DFT results

| crystal | symmetry | system | method | volume per atom [Å^3/atom] | measured |
|---|---|---|---|---|---|
| ordered Zn0.5Mg0.5Se0.25Te0.75 | R3m | +1% uniaxial deformation along [11-20] | PET-MAD-S 1.6 (machine-learned potential) | 29.4 | - |
| Al7PSb6 | I-4m2 | - | DFT-PBEsol | 27.8 | - |
| Cu3ScIn2O6 (copper scandium indium oxide) | C2/m | - | PET-OMAD-S (machine-learned potential) | 13.3 | - |
| Hf2ZnN (hafnium zinc nitride) | P6_3/mmc | under 1.5 GPa | SCAN+rVV10 | 14.9 | - |
| Au3Cu | Pm-3m | +1% biaxial strain in the (110) plane | PET-MAD-S 1.6 (machine-learned potential) | 16.4 | unstrained Au3Cu (Pm-3m): volume 15.76 Å³/atom (diffraction) |
| CaZnSn | P63mc | at 0.5 GPa | DFT-HSE06 | 23.7 | CaZnSn (P63mc) at ambient pressure: volume 23.86 Å³/atom (diffraction) |
| ordered Zr0.5Ti0.5NiGe2 | P4mm | under 15 GPa | HISS | 13.8 | - |
| B2PSb | R3m | - | r2SCAN+rVV10 | 14.8 | - |
| NiAs-type PtSn | P63/mmc | - | DFT-PBEsol | 20.0 | volume 19.91 Å³/atom (diffraction) |
| ordered W0.25Mo0.75N | P-3m1 | - | N12 | 9.8 | - |
| ordered Sc3Cu2Al0.5In0.5 | I4/mmm | - | AM05 | 17.8 | - |
| LaYSeS | Cm | - | DFT-r2SCAN | 24.7 | - |
| AsNO | I212121 | - | PET-OMat-S (machine-learned potential) | 15.6 | - |
| Al7AsSb6 | R3m | - | PET-MAD-S 1.6 (machine-learned potential) | 28.6 | - |
| CdMg3S2Te2 | Pm | - | AM05+U | 28.3 | - |
| ZnSiSb2 | I-42d | - | DFT-r2SCAN | 27.5 | - |